Relaxed structures from a DFT study of interstitial Ti in Si2CN4 (Aea2)

They can include metastable forms and reference structures, such as a clean host or a free molecule. Learned potentials proposed many of the starting structures, and made any amorphous part.

A periodic cell (C12N48Si24Ti, charge -3, net moment 1 μB), relaxed in DD-RSH-CAM:
85
Lattice="10.9346 0 0 5.4673 -6.963 -7.2743 5.4673 6.963 -7.2743" pbc="T T T"
C 11.017 -0.031 -14.318
C 16.408 0.033 -14.328
C 19.179 -0.006 -11.957
N 19.49 -1.154 -11.946
N 13.98 -1.088 -11.9
C 13.749 0.082 -11.903
N 18.871 1.142 -11.937
N 13.523 1.251 -11.86
Si 13.217 -4.245 -9.772
Si 7.701 -4.316 -9.733
Si 10.434 -2.877 -9.679
Si 15.918 -2.874 -9.683
Si 16.966 2.789 -9.656
Si 11.439 2.857 -9.681
Si 8.584 4.225 -9.723
Si 14.207 4.242 -9.659
N 10.788 -1.2 -9.493
N 16.185 -1.214 -9.466
C 10.927 -0.01 -9.504
C 16.387 -0.038 -9.486
N 16.555 1.141 -9.479
N 11.083 1.18 -9.497
N 10.2 3.84 -8.954
N 11.703 -3.825 -8.947
N 17.154 -3.778 -8.92
N 8.954 -3.324 -8.916
N 14.413 -3.295 -8.931
N 7.557 3.039 -8.873
N 12.971 3.198 -8.933
N 15.724 3.735 -8.913
Si 6.067 -4.153 -7.26
Si 14.229 -2.862 -7.282
Si 8.758 -2.709 -7.282
N 8.339 -1.074 -7.3
Si 13.146 2.818 -7.27
Si 15.928 4.108 -7.261
Si 10.412 4.175 -7.279
Si 11.466 -4.103 -7.249
Si 7.776 2.667 -7.17
N 13.888 -1.2 -7.121
C 13.681 -0.024 -7.102
N 13.482 1.153 -7.064
N 5.725 -5.812 -7.016
N 11.1 -5.747 -7.016
N 5.372 5.75 -7.002
N 10.782 5.815 -7.023
N 12.992 -3.768 -6.502
N 7.548 -3.72 -6.49
N 15.732 -3.229 -6.51
N 10.294 -3.092 -6.478
N 6.203 3.117 -6.512
N 11.639 3.193 -6.505
N 14.408 3.73 -6.505
N 8.913 3.829 -6.51
C 8.548 -0.146 -6.43
N 8.325 1.177 -6.422
Si 13.144 -4.157 -4.831
Si 7.736 -4.053 -4.821
Si 4.94 -2.833 -4.836
Si 10.503 -2.649 -4.762
Si 6.038 2.814 -4.839
Si 11.529 2.781 -4.8
Si 14.248 4.143 -4.841
Si 8.773 4.212 -4.85
N 5.206 -1.162 -4.658
C 5.459 0.003 -4.621
Ti 9.346 0.476 -4.607
N 5.708 1.169 -4.56
N 10.829 -1.041 -4.399
N 11.2 1.182 -4.414
N 11.664 -3.77 -4.053
N 6.207 -3.717 -4.071
N 3.481 -3.3 -4.084
N 8.95 -3.109 -4.068
N 7.498 3.341 -4.094
N 13.001 3.291 -4.081
N 4.804 3.739 -4.083
N 10.255 3.758 -4.089
C 11.708 -0.052 -3.973
C 12.83 -0.122 -2.955
C 8.509 -0.166 -2.866
N 8.297 1.138 -2.883
N 2.34 -1.316 -2.58
N 2.385 1.016 -2.478
N 8.313 -1.123 -2.03

A periodic cell (C12N48Si24Ti, charge -4), relaxed in DD-RSH-CAM with forces of up to 0.20 eV/Å left:
85
Lattice="10.9346 0 0 5.4673 -6.963 -7.2743 5.4673 6.963 -7.2743" pbc="T T T"
C 11.011 -0.03 -14.327
C 16.404 0.035 -14.333
N 19.513 -1.145 -11.957
C 19.197 0.002 -11.968
N 13.954 -1.099 -11.903
C 13.724 0.071 -11.911
N 18.887 1.149 -11.949
N 13.494 1.239 -11.873
Si 13.227 -4.27 -9.771
Si 7.698 -4.324 -9.733
Si 10.431 -2.881 -9.679
Si 15.91 -2.867 -9.687
Si 16.973 2.79 -9.656
Si 11.431 2.865 -9.679
Si 14.212 4.241 -9.66
Si 8.553 4.256 -9.715
N 10.791 -1.198 -9.499
N 16.163 -1.205 -9.457
C 10.925 -0.008 -9.506
C 16.372 -0.032 -9.48
N 16.544 1.145 -9.477
N 11.078 1.183 -9.499
N 11.702 -3.826 -8.951
N 10.193 3.846 -8.957
N 17.146 -3.754 -8.92
N 8.949 -3.31 -8.919
N 14.405 -3.286 -8.933
N 7.562 3.016 -8.875
N 12.969 3.196 -8.938
N 15.727 3.726 -8.911
Si 6.06 -4.15 -7.268
Si 11.461 -4.102 -7.255
Si 14.223 -2.857 -7.284
Si 8.753 -2.705 -7.283
N 8.347 -1.069 -7.283
Si 13.142 2.827 -7.273
Si 15.935 4.106 -7.263
Si 10.402 4.178 -7.285
Si 7.786 2.645 -7.171
N 13.886 -1.194 -7.12
C 13.677 -0.017 -7.102
N 13.485 1.16 -7.079
N 5.707 -5.809 -7.021
N 11.113 -5.75 -7.02
N 5.371 5.751 -7
N 10.764 5.82 -7.023
N 12.985 -3.762 -6.505
N 7.536 -3.718 -6.489
N 15.723 -3.229 -6.509
N 10.277 -3.118 -6.485
N 6.206 3.114 -6.511
N 11.64 3.217 -6.515
N 14.411 3.731 -6.505
N 8.908 3.83 -6.514
C 8.587 -0.143 -6.406
N 8.351 1.18 -6.423
Si 8.773 4.198 -4.852
Si 7.728 -4.055 -4.822
Si 13.138 -4.147 -4.831
Si 4.928 -2.832 -4.833
Si 10.506 -2.649 -4.778
Si 6.045 2.81 -4.838
Si 11.529 2.783 -4.811
Si 14.247 4.143 -4.839
N 5.21 -1.164 -4.66
C 5.461 0.001 -4.62
Ti 9.464 0.41 -4.574
N 5.709 1.167 -4.559
N 10.893 -1.068 -4.501
N 11.252 1.184 -4.503
N 11.655 -3.791 -4.057
N 6.197 -3.718 -4.071
N 3.467 -3.285 -4.083
N 8.95 -3.131 -4.065
N 7.501 3.328 -4.089
N 12.993 3.318 -4.078
N 4.807 3.738 -4.086
N 10.262 3.784 -4.094
C 11.69 -0.046 -3.912
C 12.746 -0.112 -2.934
C 8.596 -0.17 -2.826
N 8.333 1.133 -2.837
N 2.281 -1.319 -2.509
N 2.377 1.028 -2.454
N 8.319 -1.132 -2.004

A periodic cell (C12N48Si24Ti, charge -4), relaxed in DD-RSH-CAM with forces of up to 0.13 eV/Å left:
85
Lattice="10.9346 0 0 5.4673 -6.963 -7.2743 5.4673 6.963 -7.2743" pbc="T T T"
C 11.018 -0.027 -14.321
C 16.397 0.039 -14.327
N 19.492 -1.152 -11.957
C 19.194 -0.001 -11.968
N 13.955 -1.102 -11.905
C 13.746 0.073 -11.91
N 13.539 1.248 -11.87
N 18.904 1.151 -11.949
Si 7.702 -4.314 -9.743
Si 13.218 -4.271 -9.747
Si 10.433 -2.882 -9.679
Si 15.911 -2.87 -9.688
Si 16.967 2.795 -9.659
Si 11.44 2.855 -9.681
Si 8.586 4.238 -9.724
Si 14.199 4.252 -9.646
N 10.781 -1.198 -9.513
N 16.18 -1.207 -9.465
C 10.916 -0.01 -9.516
C 16.39 -0.034 -9.481
N 16.56 1.145 -9.474
N 11.073 1.18 -9.508
N 10.204 3.84 -8.955
N 11.701 -3.8 -8.936
N 17.152 -3.767 -8.922
N 8.956 -3.334 -8.922
N 14.408 -3.271 -8.929
N 7.556 3.056 -8.886
N 12.972 3.175 -8.935
N 15.723 3.736 -8.913
N 8.314 -1.071 -7.402
Si 6.068 -4.15 -7.265
Si 14.23 -2.856 -7.28
Si 8.749 -2.7 -7.298
Si 13.138 2.819 -7.267
Si 15.928 4.111 -7.264
Si 10.406 4.172 -7.276
Si 11.457 -4.091 -7.248
Si 7.769 2.65 -7.188
N 13.894 -1.195 -7.098
C 13.683 -0.019 -7.083
N 13.485 1.157 -7.053
N 5.725 -5.808 -7.015
N 11.099 -5.742 -7.013
N 5.374 5.755 -7.002
N 10.757 5.822 -7.02
N 12.987 -3.756 -6.502
N 7.546 -3.72 -6.491
N 15.732 -3.232 -6.51
N 10.285 -3.08 -6.478
C 8.527 -0.162 -6.495
N 8.279 1.165 -6.525
N 6.201 3.132 -6.511
N 11.637 3.198 -6.504
N 14.407 3.728 -6.508
N 8.907 3.822 -6.515
Si 13.145 -4.15 -4.833
Si 7.751 -4.047 -4.823
Si 4.947 -2.836 -4.837
Si 10.515 -2.628 -4.761
Si 6.048 2.813 -4.841
Si 11.519 2.758 -4.792
Si 14.247 4.141 -4.844
Si 8.768 4.187 -4.849
N 5.226 -1.17 -4.655
C 5.466 -0.001 -4.627
Ti 9.328 0.401 -4.62
N 5.697 1.168 -4.579
N 10.92 -1.061 -4.417
N 11.233 1.181 -4.394
N 11.658 -3.792 -4.061
N 6.215 -3.722 -4.072
N 3.487 -3.297 -4.086
N 8.955 -3.1 -4.057
N 7.498 3.324 -4.082
N 12.997 3.306 -4.086
N 4.806 3.737 -4.087
N 10.261 3.774 -4.093
C 11.741 -0.042 -3.963
C 12.848 -0.111 -2.959
C 8.495 -0.174 -2.802
N 8.24 1.13 -2.7
N 2.365 -1.303 -2.562
N 2.418 1.025 -2.466
N 8.281 -1.141 -1.955

A periodic cell (C12N48Si24Ti, charge -4, net moment 2 μB), relaxed in DD-RSH-CAM:
85
Lattice="10.9346 0 0 5.4673 -6.963 -7.2743 5.4673 6.963 -7.2743" pbc="T T T"
C 11.021 -0.027 -14.323
C 16.398 0.041 -14.328
N 19.514 -1.152 -11.956
C 19.191 -0.008 -11.967
N 13.962 -1.098 -11.903
C 13.75 0.077 -11.908
N 18.874 1.138 -11.948
N 13.539 1.251 -11.868
Si 7.705 -4.314 -9.745
Si 13.218 -4.268 -9.743
Si 10.433 -2.883 -9.683
Si 15.914 -2.869 -9.683
Si 16.966 2.797 -9.663
Si 11.444 2.853 -9.677
Si 8.59 4.232 -9.728
Si 14.198 4.253 -9.642
N 10.782 -1.199 -9.522
N 16.187 -1.206 -9.46
C 10.919 -0.011 -9.522
C 16.391 -0.032 -9.482
N 16.555 1.148 -9.48
N 11.077 1.178 -9.511
N 10.204 3.833 -8.952
N 11.698 -3.798 -8.935
N 17.156 -3.769 -8.92
N 8.956 -3.331 -8.927
N 14.411 -3.271 -8.929
N 7.553 3.057 -8.893
N 12.975 3.172 -8.931
N 15.724 3.737 -8.913
N 8.313 -1.068 -7.415
Si 6.074 -4.147 -7.262
Si 14.229 -2.862 -7.281
Si 8.751 -2.693 -7.306
Si 13.137 2.817 -7.263
Si 15.929 4.11 -7.263
Si 10.407 4.174 -7.273
Si 11.452 -4.088 -7.247
Si 7.773 2.652 -7.198
N 13.892 -1.199 -7.102
C 13.681 -0.024 -7.083
N 5.739 -5.809 -7.015
N 11.084 -5.738 -7.012
N 13.481 1.152 -7.047
N 5.367 5.757 -7.005
N 10.773 5.822 -7.023
N 12.986 -3.764 -6.501
N 7.551 -3.71 -6.488
N 15.732 -3.234 -6.509
N 10.284 -3.072 -6.475
C 8.518 -0.161 -6.505
N 8.279 1.167 -6.544
N 6.206 3.132 -6.515
N 11.633 3.191 -6.501
N 14.408 3.728 -6.508
N 8.905 3.825 -6.516
Si 13.138 -4.158 -4.832
Si 7.751 -4.044 -4.82
Si 4.945 -2.839 -4.835
Si 10.517 -2.618 -4.757
Si 6.051 2.812 -4.845
Si 11.515 2.756 -4.787
Si 14.248 4.136 -4.844
Si 8.771 4.189 -4.848
N 5.211 -1.169 -4.66
C 5.467 -0.004 -4.633
Ti 9.297 0.409 -4.615
N 5.714 1.162 -4.586
N 10.909 -1.05 -4.387
N 11.22 1.184 -4.362
N 11.655 -3.786 -4.063
N 6.215 -3.719 -4.068
N 3.485 -3.312 -4.088
N 8.955 -3.091 -4.058
N 7.501 3.323 -4.082
N 12.993 3.307 -4.086
N 4.806 3.731 -4.089
N 10.262 3.775 -4.088
C 11.752 -0.038 -3.96
C 12.868 -0.109 -2.97
C 8.475 -0.178 -2.794
N 8.23 1.127 -2.692
N 2.383 -1.303 -2.574
N 2.434 1.027 -2.473
N 8.276 -1.143 -1.942

A periodic cell (C12N48Si24Ti, charge +3, net moment 1 μB), relaxed in HSE06:
85
Lattice="10.9346 0 0 5.4673 -6.963 -7.2743 5.4673 6.963 -7.2743" pbc="T T T"
C 10.952 0.013 -14.276
C 16.376 0.023 -14.322
C 19.128 -0.056 -11.866
C 13.66 0.12 -11.863
N 18.959 1.133 -11.874
N 13.549 1.305 -11.875
N 19.298 -1.245 -11.806
N 13.768 -1.079 -11.793
Si 7.631 -4.189 -9.706
Si 13.134 -4.047 -9.661
Si 10.376 -2.843 -9.728
Si 15.868 -2.794 -9.686
Si 11.454 2.805 -9.71
Si 16.918 2.805 -9.686
Si 8.723 4.129 -9.705
Si 14.202 4.136 -9.676
N 10.769 -1.217 -9.553
C 10.938 -0.026 -9.56
N 16.248 -1.178 -9.478
C 16.388 0.011 -9.454
N 11.105 1.162 -9.522
N 16.536 1.198 -9.368
N 11.612 -3.797 -8.961
N 17.06 -3.798 -8.957
N 8.867 -3.206 -8.978
N 7.518 3.136 -8.952
N 12.97 3.193 -8.956
N 10.234 3.766 -8.955
N 15.72 3.825 -8.954
N 14.348 -3.136 -8.927
Si 5.981 -4.135 -7.272
Si 11.454 -4.139 -7.271
Si 8.728 -2.828 -7.323
Si 13.117 2.814 -7.278
Si 7.668 2.87 -7.284
Si 10.399 4.183 -7.301
Si 15.852 4.177 -7.27
Si 14.175 -2.792 -7.243
N 8.397 -1.109 -7.187
C 8.268 0.055 -7.065
N 5.664 -5.764 -6.974
N 11.065 -5.753 -7.037
N 13.807 -1.176 -6.971
C 13.618 0.006 -7.003
N 13.416 1.187 -6.962
N 5.303 5.789 -6.984
N 10.756 5.798 -7.014
N 8.184 1.259 -6.755
N 12.968 -3.798 -6.524
N 7.486 -3.684 -6.526
N 15.697 -3.164 -6.526
N 10.234 -3.141 -6.538
N 6.138 3.166 -6.543
N 11.596 3.201 -6.54
N 8.873 3.846 -6.516
N 14.34 3.778 -6.536
Si 13.136 -4.2 -4.854
Si 7.662 -4.043 -4.857
Si 10.419 -2.857 -4.857
Si 4.898 -2.831 -4.858
Si 5.987 2.803 -4.887
Si 11.412 2.856 -4.884
Si 14.156 4.098 -4.86
Si 8.735 4.332 -4.877
N 10.842 -1.162 -4.654
C 5.693 -0.031 -4.663
C 10.835 0.013 -4.701
N 10.622 1.245 -4.7
N 5.253 -1.123 -4.64
N 6.26 1.081 -4.644
Ti 8.495 1.386 -4.638
N 11.618 -3.801 -4.095
N 6.159 -3.703 -4.093
N 3.405 -3.196 -4.106
N 8.882 -3.054 -4.103
N 12.926 3.096 -4.124
N 7.551 3.213 -4.136
N 4.736 3.636 -4.107
N 10.182 3.788 -4.1
N 8.206 1.25 -2.548
C 8.272 0.043 -2.254
N 2.869 -1.219 -2.159
C 2.697 -0.034 -2.191
N 2.518 1.152 -2.184
N 8.368 -1.125 -2.128

A periodic cell (C12N48Si24Ti, charge +3, net moment 1 μB), relaxed in DD-RSH-CAM with forces of up to 0.12 eV/Å left:
85
Lattice="10.9346 0 0 5.4673 -6.963 -7.2743 5.4673 6.963 -7.2743" pbc="T T T"
C 10.942 0.014 -14.31
C 16.385 0.016 -14.347
C 19.128 -0.04 -11.89
C 13.647 0.104 -11.885
N 18.94 1.138 -11.894
N 13.496 1.276 -11.9
N 19.317 -1.221 -11.843
N 13.794 -1.084 -11.82
Si 7.634 -4.184 -9.696
Si 13.141 -4.057 -9.65
Si 10.38 -2.831 -9.709
Si 15.871 -2.785 -9.675
Si 11.451 2.807 -9.699
Si 16.924 2.812 -9.673
Si 8.728 4.136 -9.695
Si 14.199 4.115 -9.671
C 10.935 -0.019 -9.559
N 10.745 -1.2 -9.548
N 16.222 -1.161 -9.492
C 16.398 0.015 -9.468
N 11.123 1.159 -9.528
N 16.582 1.192 -9.39
N 8.88 -3.224 -8.958
N 11.628 -3.77 -8.944
N 17.076 -3.764 -8.938
N 14.36 -3.158 -8.913
N 7.512 3.169 -8.931
N 12.958 3.203 -8.933
N 10.226 3.749 -8.934
N 15.704 3.796 -8.934
Si 5.98 -4.136 -7.265
Si 11.462 -4.145 -7.262
Si 8.731 -2.839 -7.307
Si 13.118 2.812 -7.261
Si 7.671 2.872 -7.272
Si 10.405 4.177 -7.288
Si 15.852 4.175 -7.261
Si 14.182 -2.791 -7.235
N 8.409 -1.113 -7.175
N 11.109 -5.771 -7.07
C 8.261 0.042 -7.068
N 5.677 -5.774 -7.012
N 13.846 -1.163 -7.001
C 13.626 0.006 -7.025
N 13.395 1.176 -6.984
N 10.735 5.803 -7.042
N 16.203 5.801 -7.024
N 8.159 1.242 -6.767
N 12.96 -3.767 -6.508
N 7.479 -3.678 -6.511
N 10.228 -3.172 -6.521
N 15.693 -3.183 -6.506
N 6.154 3.196 -6.518
N 11.61 3.22 -6.514
N 8.893 3.811 -6.487
N 14.354 3.752 -6.514
Si 5.986 2.82 -4.87
Si 11.413 2.86 -4.865
Si 14.161 4.113 -4.85
Si 8.743 4.321 -4.859
Si 13.138 -4.186 -4.845
Si 7.654 -4.061 -4.849
Si 10.415 -2.864 -4.847
Si 4.905 -2.831 -4.845
N 5.266 -1.115 -4.664
N 10.776 -1.148 -4.674
C 5.684 -0.025 -4.678
C 10.8 0.018 -4.713
N 6.235 1.09 -4.654
N 10.606 1.249 -4.71
Ti 8.466 1.369 -4.65
N 11.631 -3.774 -4.074
N 6.166 -3.693 -4.077
N 3.418 -3.204 -4.09
N 8.89 -3.105 -4.087
N 12.923 3.129 -4.105
N 7.558 3.202 -4.122
N 4.735 3.647 -4.084
N 10.189 3.793 -4.082
N 8.184 1.229 -2.565
C 8.27 0.027 -2.278
N 2.906 -1.2 -2.186
N 8.386 -1.131 -2.176
C 2.704 -0.027 -2.213
N 2.496 1.147 -2.211

A periodic cell (C12N48Si24Ti, charge -3, atomic moments summing to 0.6 μB), relaxed in r2SCAN with forces of up to 0.15 eV/Å left:
85
Lattice="10.9346 0 0 5.4673 -6.963 -7.2743 5.4673 6.963 -7.2743" pbc="T T T"
C 11.038 -0.034 -14.29
C 16.382 0.042 -14.291
N 19.469 -1.168 -11.912
N 13.964 -1.101 -11.881
C 19.178 -0.002 -11.931
C 13.766 0.09 -11.891
N 18.892 1.165 -11.899
N 13.574 1.279 -11.837
Si 13.213 -4.253 -9.776
Si 7.709 -4.322 -9.742
Si 10.438 -2.882 -9.692
Si 15.914 -2.885 -9.699
Si 16.962 2.789 -9.674
Si 11.444 2.858 -9.69
Si 8.591 4.212 -9.719
Si 14.21 4.25 -9.662
N 10.822 -1.218 -9.467
N 16.188 -1.231 -9.453
C 10.929 -0.012 -9.486
C 16.365 -0.038 -9.48
N 11.055 1.196 -9.472
N 16.5 1.16 -9.467
N 11.691 -3.849 -8.963
N 12.989 3.178 -8.956
N 10.215 3.865 -8.973
N 17.15 -3.798 -8.939
N 8.946 -3.314 -8.941
N 14.403 -3.281 -8.948
N 7.571 2.997 -8.901
N 15.739 3.763 -8.932
N 8.31 -1.064 -7.356
Si 6.07 -4.149 -7.269
Si 11.457 -4.098 -7.26
Si 14.227 -2.866 -7.293
Si 8.758 -2.698 -7.308
Si 13.146 2.824 -7.283
Si 15.934 4.108 -7.271
Si 10.404 4.178 -7.288
Si 7.771 2.65 -7.189
N 13.863 -1.215 -7.094
C 13.683 -0.02 -7.08
N 5.716 -5.797 -6.979
N 11.039 -5.721 -6.968
N 13.51 1.174 -7.031
N 5.424 5.73 -6.963
N 10.787 5.805 -6.976
N 12.995 -3.791 -6.521
N 7.561 -3.721 -6.512
N 15.74 -3.21 -6.529
N 10.302 -3.053 -6.502
N 6.189 3.083 -6.538
N 11.627 3.18 -6.526
N 8.892 3.844 -6.537
N 14.398 3.758 -6.529
C 8.553 -0.157 -6.448
N 8.316 1.176 -6.427
Si 6.041 2.817 -4.854
Si 14.252 4.143 -4.855
Si 8.768 4.206 -4.866
Si 13.139 -4.148 -4.842
Si 7.741 -4.041 -4.836
Si 4.942 -2.838 -4.847
Si 10.497 -2.648 -4.781
Si 11.532 2.788 -4.819
N 5.233 -1.18 -4.63
C 5.465 0.003 -4.6
Ti 9.355 0.479 -4.607
N 5.688 1.187 -4.527
N 10.864 -1.052 -4.417
N 11.231 1.18 -4.441
N 11.643 -3.789 -4.08
N 6.2 -3.744 -4.089
N 3.471 -3.274 -4.098
N 8.938 -3.072 -4.083
N 7.498 3.335 -4.105
N 13.015 3.27 -4.099
N 4.816 3.762 -4.104
N 10.264 3.77 -4.113
C 11.705 -0.052 -3.963
C 12.827 -0.131 -2.923
C 8.518 -0.178 -2.834
N 8.3 1.137 -2.836
N 2.298 -1.344 -2.539
N 2.422 1.003 -2.442
N 8.301 -1.128 -1.967

A periodic cell (C12N48Si24Ti, charge -1, atomic moments summing to 0.7 μB), relaxed in r2SCAN with forces of up to 0.20 eV/Å left:
85
Lattice="10.9346 0 0 5.4673 -6.963 -7.2743 5.4673 6.963 -7.2743" pbc="T T T"
C 11.574 0.011 -14.379
C 16.317 0.021 -14.322
C 13.536 0.088 -12.452
N 13.736 -1.186 -12.186
C 19.177 0.055 -11.884
N 19.001 1.249 -11.869
N 19.34 -1.141 -11.83
N 13.535 1.131 -11.706
Si 7.664 -4.268 -9.719
Si 13.163 -4.13 -9.699
Si 10.393 -2.847 -9.695
Si 15.898 -2.828 -9.706
Si 11.491 2.791 -9.696
Si 16.93 2.815 -9.713
Si 8.719 4.185 -9.66
Si 14.223 4.153 -9.712
N 16.294 -1.202 -9.459
C 16.395 -0.002 -9.5
N 16.509 1.198 -9.474
N 10.717 -1.207 -9.412
C 10.926 -0.017 -9.42
N 11.117 1.173 -9.349
N 17.083 -3.828 -8.97
N 8.894 -3.281 -8.964
N 14.364 -3.136 -8.957
N 7.536 3.087 -8.975
N 10.267 3.784 -8.967
N 15.742 3.811 -8.952
N 11.642 -3.787 -8.95
N 13 3.203 -8.947
Si 5.956 -4.282 -7.291
Si 11.5 -4.134 -7.275
Si 8.693 -2.942 -7.293
Si 14.237 -2.774 -7.275
Si 7.662 2.694 -7.3
Si 13.194 2.897 -7.27
Si 10.391 4.14 -7.303
Si 15.984 4.199 -7.273
N 5.414 -5.876 -7.111
C 8.206 -0.106 -7.058
N 11.249 -5.812 -7.027
N 8.302 -1.304 -7.049
N 13.914 -1.121 -7.028
C 13.729 0.072 -7.022
N 8.121 1.101 -7.005
N 13.546 1.267 -6.955
N 5.882 5.673 -7.036
N 10.414 5.84 -7.015
Ti 7.95 5.935 -6.977
N 8.853 3.743 -6.568
N 7.494 -3.903 -6.538
N 12.986 -3.708 -6.518
N 10.227 -3.243 -6.533
N 15.729 -3.202 -6.526
N 6.144 3.037 -6.541
N 11.664 3.289 -6.531
N 14.41 3.903 -6.541
Si 4.964 -2.839 -4.851
Si 10.38 -2.816 -4.867
Si 11.481 2.86 -4.866
Si 8.71 4.171 -4.858
Si 7.678 -4.25 -4.846
Si 13.155 -4.082 -4.842
Si 6.006 2.784 -4.842
Si 14.221 4.186 -4.844
N 10.737 -1.168 -4.672
C 10.915 0.026 -4.708
N 11.075 1.222 -4.715
N 5.395 -1.219 -4.608
C 5.516 -0.022 -4.571
N 5.66 1.173 -4.474
N 6.152 -3.831 -4.096
N 11.626 -3.748 -4.107
N 8.874 -3.18 -4.115
N 3.42 -3.093 -4.085
N 7.522 3.177 -4.101
N 12.991 3.203 -4.115
N 4.8 3.786 -4.108
N 10.24 3.809 -4.121
N 2.539 1.056 -2.367
N 8.394 -1.177 -2.159
C 8.25 0.02 -2.187
N 8.095 1.215 -2.164
N 2.825 -1.252 -1.773
C 2.575 0.023 -1.628

A periodic cell (C12N48Si24Ti, charge -1, atomic moments summing to 0.7 μB), relaxed in r2SCAN with forces of up to 0.20 eV/Å left:
85
Lattice="10.9346 0 0 5.4673 -6.963 -7.2743 5.4673 6.963 -7.2743" pbc="T T T"
C 16.449 -0.021 -14.311
C 10.776 -0.022 -13.752
N 19.084 -1.087 -11.961
C 19.776 -0.011 -11.954
N 13.983 -1.151 -11.877
C 13.584 -0.021 -11.898
N 13.148 1.123 -11.865
N 19.551 1.29 -11.886
Ti 10.684 1.028 -11.827
C 10.802 -0.088 -10.028
N 11.002 1.186 -9.762
Si 7.697 -4.124 -9.7
Si 13.113 -4.147 -9.716
Si 15.888 -2.881 -9.692
Si 10.411 -2.714 -9.696
Si 11.444 2.791 -9.707
Si 16.955 2.777 -9.693
Si 14.215 4.104 -9.715
Si 8.741 4.178 -9.691
C 16.444 -0.055 -9.459
N 16.268 -1.249 -9.444
N 16.608 1.141 -9.405
N 10.8 -1.132 -9.282
N 11.607 -3.784 -8.964
N 14.36 -3.214 -8.956
N 7.534 3.178 -8.958
N 12.973 3.155 -8.97
N 10.256 3.785 -8.951
N 15.726 3.76 -8.965
N 17.087 -3.87 -8.934
N 8.885 -3.132 -8.945
Si 11.489 -4.153 -7.287
Si 8.756 -2.791 -7.271
Si 14.196 -2.816 -7.288
Si 7.659 2.847 -7.27
Si 13.164 2.828 -7.281
Si 10.43 4.129 -7.274
Si 15.865 4.268 -7.294
Si 5.984 -4.185 -7.235
N 16.206 5.907 -7.216
C 13.66 0.001 -7.075
N 11.125 -5.786 -7.008
N 13.774 -1.199 -7.049
C 8.19 0.017 -6.996
N 7.98 1.206 -6.988
N 13.559 1.201 -7.034
N 10.828 5.747 -7.013
N 8.381 -1.173 -6.925
N 5.558 -5.711 -6.622
N 15.737 -3.086 -6.55
N 7.533 -3.784 -6.542
N 13.007 -3.81 -6.527
N 10.266 -3.202 -6.522
N 11.631 3.137 -6.532
N 6.16 3.281 -6.539
N 8.908 3.786 -6.525
N 14.349 3.827 -6.545
Si 7.657 -4.14 -4.878
Si 4.929 -2.694 -4.875
Si 11.504 2.775 -4.85
Si 5.959 2.942 -4.868
Si 8.766 4.133 -4.851
Si 14.157 4.282 -4.867
Si 13.251 -4.199 -4.848
Si 10.46 -2.897 -4.845
N 5.39 -1.101 -4.58
C 10.996 -0.072 -4.598
C 5.474 0.105 -4.632
N 11.182 1.121 -4.604
N 5.57 1.303 -4.623
N 10.814 -1.267 -4.532
N 11.677 -3.903 -4.117
N 6.12 -3.743 -4.143
N 8.931 -3.289 -4.106
N 3.411 -3.037 -4.116
N 7.493 3.244 -4.108
N 12.995 3.203 -4.101
N 10.253 3.708 -4.093
N 4.76 3.903 -4.114
N 8.342 -1.222 -2.29
C 8.182 -0.026 -2.282
N 2.662 1.219 -2.182
N 8.004 1.169 -2.246
C 2.783 0.022 -2.146
N 2.928 -1.173 -2.05

A periodic cell (C12N48Si24Ti, charge -3, atomic moments summing to 0.6 μB), relaxed in r2SCAN with forces of up to 0.14 eV/Å left:
85
Lattice="10.9346 0 0 5.4673 -6.963 -7.2743 5.4673 6.963 -7.2743" pbc="T T T"
C 16.388 -0.022 -14.355
C 10.587 -0.155 -13.723
N 13.922 -1.176 -11.915
C 13.669 0.003 -11.871
Ti 9.771 0.474 -11.891
N 13.426 1.183 -11.786
N 19.198 -1.051 -11.701
N 18.824 1.173 -11.743
C 18.373 -0.048 -11.239
C 17.244 -0.13 -10.194
C 10.606 -0.175 -10.115
N 10.831 1.139 -10.12
N 16.837 -1.342 -9.815
Si 11.393 2.709 -9.774
Si 7.643 -4.175 -9.673
Si 13.161 -4.103 -9.69
Si 16.015 -2.755 -9.719
Si 10.397 -2.71 -9.657
N 16.71 1.001 -9.719
Si 16.893 2.645 -9.742
Si 8.689 4.076 -9.696
Si 14.163 4.079 -9.694
N 10.835 -1.12 -9.243
N 11.619 -3.782 -8.954
N 14.394 -3.099 -8.971
N 12.912 3.116 -8.958
N 17.034 -3.964 -8.898
N 8.865 -3.198 -8.933
N 7.455 3.156 -8.938
N 15.652 3.64 -8.938
N 10.199 3.674 -8.946
N 16.294 5.909 -7.367
Si 11.456 -4.14 -7.283
Si 8.669 -2.856 -7.272
Si 14.197 -2.783 -7.288
Si 7.599 2.811 -7.266
Si 13.152 2.868 -7.257
Si 10.377 4.094 -7.293
Si 15.85 4.27 -7.31
Si 5.901 -4.315 -7.188
N 10.738 5.747 -7.099
N 11.094 -5.791 -7.028
N 8.243 -1.237 -6.956
N 13.807 -1.158 -6.98
C 8.094 -0.037 -7.01
C 13.686 0.043 -7.019
N 7.941 1.162 -6.977
N 13.569 1.244 -6.97
N 7.483 -3.884 -6.536
N 12.975 -3.782 -6.529
N 10.203 -3.204 -6.528
N 15.713 -3.118 -6.54
N 6.111 3.249 -6.507
N 11.612 3.172 -6.52
N 8.867 3.746 -6.525
N 14.309 3.914 -6.498
N 5.355 -5.785 -6.429
Si 4.897 -2.755 -4.865
Si 10.349 -2.818 -4.855
Si 13.068 -4.175 -4.824
Si 7.623 -4.15 -4.85
Si 11.473 2.811 -4.841
Si 5.93 2.926 -4.831
Si 8.734 4.125 -4.846
Si 14.111 4.318 -4.78
C 10.891 -0.002 -4.657
N 10.574 -1.161 -4.641
N 5.145 -1.094 -4.609
C 5.365 0.093 -4.615
N 11.202 1.159 -4.622
N 5.575 1.28 -4.56
N 11.59 -3.684 -4.098
N 6.167 -3.624 -4.103
N 3.402 -3.202 -4.11
N 8.854 -3.211 -4.105
N 7.469 3.23 -4.087
N 12.968 3.173 -4.08
N 10.203 3.679 -4.096
N 4.733 3.898 -4.08
N 2.938 -1.234 -2.166
N 8.319 -1.218 -2.198
C 2.768 -0.04 -2.2
C 8.207 -0.012 -2.215
N 2.641 1.159 -2.192
N 8.075 1.196 -2.2
